With PET-OMat-S+D3(BJ) (machine-learned potential), we obtain for the (10-10) surface of MgCd2Se3 in P63mc (11.3 Å film) a surface energy of 0.46 J m-2.

Calculations on hexagonal La2O3 in P-3m1 with PET-OMAD-S (machine-learned potential) (remark: doubtful: it relaxed to a cell whose proportions differ from the given one's by over 8%) yield a mean atomic volume of 15.8 Å³ per atom. In experiments on La2O3 (Ia-3), the volume is 18.62 Å³/atom (diffraction).

Calculations on a two-dimensional (2D) nanosheet of CdGeBr₄Cl₂ with DFT (PBEsol) (remark: doubtful: the cell and its end members may not have kept one structure) yield a mixing energy relative to isostructural CdGeBr₆ and CdGeCl₆ sheets of 2.013 meV per atom.

Calculations on the (100) surface plane of B11 AgTi in P4/nmm (10.2 Å film) with DFT-LDA yield a DOS within ~0.2 eV of EF of 0.844 states/eV per atom.

Calculations on a sheet of SrH4O3 in Pmc21 (2 layers) with HSE06@PBE yield an ionisation energy of 7.68 eV.

Calculations on a neutral nitrogen-site vacancy (next to 4 Hf, 1 Nb and 1 Ti) in NbTiHfN₃ in I4mm (30-atom cell) with r2SCAN+rVV10 yield a DOS within ~0.4 eV of EF of 0.361 states/eV per atom.

Calculations on the (100) surface plane of ordered GaP₀.₈Sb₀.₂ in I4̄m2 (5.9 Å film) with DFT (PBEsol) yield a work function φ of 4.79 eV.

Calculations on Ni₄Fe₃ in R3̄m with MACE-MPA-0 (machine-learned potential) yield a Voigt–Reuss–Hill shear modulus of 73.65 GPa, a VRH Young's modulus of 193.6 GPa, a C11 of 281.0 GPa, a C12 of 115.0 GPa, a C13 of 106.7 GPa and a C33 of 351.8 GPa.

Calculations on the (0001) surface plane of trigonal Te in P3₁21 (14.0 Å film) with DFT (PBEsol) (remark: doubtful) yield a mean nearest-neighbour (NN) spacing of 2.849 Å and a shortest interatomic distance of 2.785 Å.

With PET-OMat-S (machine-learned potential), we obtain for PdPtSi₂ in Pmn2₁ a minimum optical phonon frequency ω_min at the Γ point (imaginary modes negative) of 45.06 1/cm.

Calculations on corundum V2O3 in R-3c with HSE06 hybrid DFT yield a computed energy gap of 0.00 eV. In experiments on V2O3 (monoclinic, C2/c), the optical gap is 0.66 eV (low-temperature insulating phase).

Calculations on an antimony-on-selenium substitution (site 1 of 4) in WTaS₂Se₂ in P3m1 (1 in 12) with PBE+D3(BJ) yield a ΔE_sub of 1.62 eV.

With rev-vdW-DF2, we obtain for orthorhombic Sb₂Se₃ an a of 11.90 Å, a unit cell dimension b of 4.020 Å and a c lattice constant of 11.45 Å. Measurements on it find a = 11.68 Å (300 K, on the paper's own axes).

With r2SCAN meta-GGA, we obtain for the (112̄0) surface plane of ordered In₀.₈Ga₀.₂As₀.₄Sb₀.₆ in R3m (8.9 Å film) an ionisation energy of 4.89 eV.

Calculations on the (112̄0) surface plane of CuRu₃ in P6̄m2 (5.4 Å film) with DFT (PBE) yield a mean nearest-neighbour (NN) spacing of 2.536 Å, a z_max − z_min of the slab's atomic positions of 3.843 Å and a shortest interatomic distance of 2.509 Å.

Calculations on Si₇CGe₆ in Cm with revPBE yield a DOS within ~0.4 eV of EF of 0.074 states/eV per atom.